First-principles data

Fe3NiB2 (Fmm2), -3% uniaxial strain along [001]
functional: PBE
magnetic moment per atom: 1.0 μB per atom

Co3Sn2 (R-3m), +4.5% biaxial strain in the (0001) plane
functional: PBEsol
magnetic moment per atom: 0.3 μB per atom

ordered In0.5Ga0.5N (I-42d)
functional: r2SCAN
calculated Eg (direct): 0.771 eV
lab value: In0.5Ga0.5N (alloy, wurtzite, P63mc): band gap = 1.75 eV (film, 295 K, optical absorption)

Hf2TiC3 (P-3m1)
functional: PBE
min. optical phonon freq. at Γ (imag. as negative): 120.2 cm-1

Mg3As2 (P-3m1), on the lattice of Mg3P2
functional: WC
calculated VBM–CBM gap: 0.8 eV
lab value: unstrained Mg3As2 (cubic, Ia-3): band gap = 2.6 eV

ordered Cd0.75Hg0.25Te (R3m)
functional: Stillinger-Weber (force field)
atomic volume: 34 Å³/atom

alpha-MoSi2 (I4/mmm), -1.2% uniaxial strain parallel to [001]
functional: PBE
remark: without LO-TO splitting
highest phonon wavenumber at q = 0 (without LO–TO splitting): 440 cm-1
lab value: unstrained MoSi2 (I4/mmm): highest zone-centre phonon = 440 cm⁻¹ (Raman scattering)

CaAgCoAs2 (I-4m2)
functional: r2SCAN
magnetic moment per atom: 0.0 μB per atom

Zr3Mo3Bi2 (R32), biaxially strained by -3% in the (0001) plane, cell otherwise fixed
functional: PBE
E(ε) − E(0): 39.17 meV/atom
mean in-plane stress (negative in compression): -11.20 GPa

Sr2HfTiO6 (P4/mmm), at a pressure of 10 GPa
functional: PBEsol
remark: doubtful
hole effective mass mh* harmonically averaged over directions: 1.186 mₑ

NbW (Cmmm)
functional: PBE
Fermi-level density of states: 0.612 states/eV per atom
mean Fermi velocity ⟨vF⟩: 7.560 10⁵ m/s

wurtzite HgTe
functional: PET-OMAD-S (machine-learned potential)
atomic volume: 35 Å³/atom
lab value: HgTe (F-43m): volume = 33.70 Å³/atom (diffraction)

Mg4TiSnO8 (F-43m)
functional: PBEsol
atomic volume: 11 Å³/atom

RuRhTi2 (P4/mmm)
functional: PW91
remark: doubtful: it includes the strain energy of another functional's geometry
E_f: -0.7 eV per atom

WO3 (P4/nmm)
functional: PBEsol
atomic volume: 14 Å³/atom
lab value: volume = 13.83 Å³/atom (diffraction)

RuPtNi2Si4 (Pm)
functional: PBEsol
atomic volume: 13 Å³/atom